Simulation summary

## rhombohedral BiSbTe3 (R3m), freestanding sheet, 3 layers
PBE+D3(BJ) results
remark: doubtful
ionization energy: 4.69 eV

## Bi3SbSeTe5 (Cm), sheet, 1 layer
r2SCAN+rVV10 results
mean electron effective mass: 0.12 m_e

## La2ScFeO6 (P-6m2), (11-20) surface, 3.8 Å film
PET-OMat-S (machine-learned potential) results
remark: not the ground state
surface energy: 0.70 J/m2

## trigonal ordered Ga0.5Al0.5Sb (P3m1), (11-20) slab, 8.7 Å film
PBEsol results
mean distance to the nearest neighbour: 2.635 Å
distance between the film's outermost nuclei: 7.093 Å
shortest distance between two atoms: 2.612 Å

## rhombohedral Sb2SeTe2 (R3m), freestanding sheet, 2 layers
HSE06@PBE results
calculated band gap: 0.60 eV
measured: bulk Sb2SeTe2 (alloy, R-3m): band gap 0.38 eV (4.2 K, infrared transmission)

## monoclinic In6GaP2As5 (Cm)
PBEsol results
lattice constant a: 7.316 Å
lattice constant b: 4.224 Å
lattice constant c: 24.26 Å

## tetragonal ordered ZrGe0.5Si0.5O4 (P-4m2), point defect Sb_Zr, 1 in 4
PET-OMat-S (machine-learned potential) results
substitution energy: 7.50 eV

## tetragonal NbP (I41md), (110) slab, 8.2 Å film
PBE results
remark: doubtful: it includes the strain energy of another functional's geometry
surface energy: 2.15 J/m2